Q: What does BLYP give for platinum tetrafluoride (I4₁md)?
A: The volume is 13.5 Å³ per atom.
Experimentally, PtF4 (Fdd2) has a volume of 12.71 Å³/atom (293 K, diffraction).

Task: estimate the DFT-PBEsol result for Ta₄CdC₂P (Amm2) (remark: doubtful: it relaxed to a cell whose proportions differ from the given one's by over 8%).
Answer: volume 14.3 Å³ per atom